RbC4O4N3H2 (P21/c): theory against experiment

### Volume
| source | value | notes |
|---|---|---|
| r2SCAN+rVV10 | 11.21 Å³/atom | calculated |
| DFT (r2SCAN) | 11.92 Å³/atom | calculated |
| measured | 11.94 Å³/atom | 298 K, diffraction |